Ni13Ga9 (C2/m): theory against experiment

Volume: measured: 12.32 Å³/atom (diffraction) | calculated: r2SCAN 11.95 Å³/atom